Computed values

At the r2SCAN+rVV10 level, PtGaSe<sub>3</sub> in P3m1 shows a calculated density of 7.27 g/cm3, an energy relative to the most stable decomposition products of 31 meV atom⁻¹ and an atomization energy per atom of 3.96 eV per atom. According to r2SCAN+rVV10, Cr<sub>3</sub>TeBr<sub>7</sub> in P3m1 has a theoretical direct band gap of 1.62 eV. According to r²SCAN, CsCr<sub>5</sub>Te<sub>2</sub>Se<sub>6</sub> in C2/m has a calculated density of 5.51 g/cm3, an energy relative to the most stable decomposition products of 4 meV atom⁻¹ and an atomization energy per atom of 3.57 eV per atom. According to r2SCAN+U, Fe<sub>3</sub>O<sub>4</sub> in C2/c has a highest magnetic moment on any atom of 3.90 μB, a magnetization of 0.93 T and an E(lowest non-FM order) − E(FM) of -99 meV per magnetic atom. In experiments on Fe3O4 (Fd-3m), the ordered moment is 3.82 μB (for Fe, A site, polarized neutron diffraction). In experiments on Fe3O4 (spinel, Fd-3m), the saturation magnetisation is 0.599 T (300 K). At the r2SCAN+D4 level, NH<sub>3</sub>BH<sub>3</sub> in Cmc2<sub>1</sub> shows a total magnetic moment per atom of 0.00 Bohr magnetons per atom. At the r2SCAN+U level, Cs2CoGaO4 in C2 shows a total magnetic moment per atom of 0.00 Bohr magnetons per atom. At the r²SCAN level, Pb<sub>2</sub>MgWO<sub>6</sub> in Fm-3m shows a calculated density of 9.42 g/cm3, an energy relative to the most stable decomposition products of 16 meV atom⁻¹ and an atomization energy per atom of 5.32 eV per atom. Measurements on Pb2MgWO6 (C2221) find a density of 9190 kg/m³. At the r²SCAN level, CsRbO in Pnma shows a calculated density of 4.08 g/cm3, an energy relative to the most stable decomposition products of 30 meV atom⁻¹ and an atomization energy per atom of 2.48 eV per atom. According to r²SCAN, Nb<sub>3</sub>Fe<sub>3</sub>Be<sub>2</sub>B in P-62m has an atomic volume of 11.8 Å³ per atom. At the r²SCAN level, LaPtH<sub>3</sub> in P-6m2 shows an atomic volume of 13.8 Å³ per atom. At the r2SCAN+rVV10 level, NbI3Br in C2/m shows a theoretical bandgap energy of 0.88 eV. At the r²SCAN level, YMn4Ag3 in P4/mmm shows a calculated density of 7.39 g/cm3, an energy relative to the most stable decomposition products of 66 meV atom⁻¹, an atomization energy per atom of 3.26 eV per atom and an electronic DOS g(E<sub>F</sub>) of 0.42 per eV per atom. According to r²SCAN, La<sub>2</sub>Mn<sub>2</sub>Br in P6<sub>3</sub>/mmc has an atomic volume of 27.4 Å³ per atom. At the r²SCAN level, EuThRh<sub>2</sub>H<sub>6</sub> in Fm-3m shows a total magnetic moment per atom of 0.74 Bohr magnetons per atom. At the HSE level, T-La<sub>2</sub>CuO<sub>4</sub> in I4/mmm shows a highest magnetic moment on any atom of 0.68 μB, a magnetization of 0.00 T and an E(lowest non-FM order) − E(FM) of -180 meV per magnetic atom. Experiment gives La2CuO4 (Cmce) an ordered moment of 0.6 μB (for Cu, neutron diffraction). According to r²SCAN, Li8SnO6 in R-3 (metal: Li, role: anode) has an average potential for lithium uptake down to 0.05 V of 0.88 V, a gravimetric Li capacity (0.05 V lower cut-off) of 818 mAh/g and a volumetric change when discharged against lithium to a 0.05 V cut-off of 83 %.